Simulation summary

compound  space group  system  method  volume per atom [Å³ per atom]  expt.
Pt7Ni2  P-31m, no. 162  FM  GGA-PBEsol  14.2  -
TiAl3-type VPt3  -  -  GGA-PBEsol  14.4  volume 14.36 Å³/atom (diffraction)
Hg4SnS5  R-3m, no. 166  -  vdW-DF-C09  21.1  -
RbSrRhF6  F-43m, no. 216  -  WC  14.5  -
YCoC  P4_2/mmc, no. 131  -  GGA-PBEsol  14.6  -
BaLaP2O8  P-3m1, no. 164  -  GAM  17.7  -
ZrNb2Si2C5  P3m1, no. 156  ordering with P3m1 symmetry, 30% of pairs unlike  r²SCAN  13.1  -
CsBaHgBi  F-43m, no. 216  -  optB88-vdW  42.7  -
Hg2Cd4S2Te3Se  Cm, no. 8  -  r²SCAN  30.9  -
W3NbAl2N2  P3m1, no. 156  -  MS1  13.0  -
ZrSiO4  I41/amd  -  r²SCAN  11.0  volume 10.88 Å³/atom (diffraction)
Nb11W  Immm, no. 71  under an applied pressure of 10 GPa  GFN1-xTB (tight binding)  17.4  -
Na2LiFeH6  P-3m1, no. 164  parallel spins  vdW-DF-cx  10.9  -
BaRh2Sn  R-3m  -  MACE-MPA-0 (machine-learned potential)  26.0  -
TiZnIn  P6_3/mmc, no. 194  -  GGA-PBEsol  17.1  -
Al5PSb4  I-4  -  HSE06  27.3  -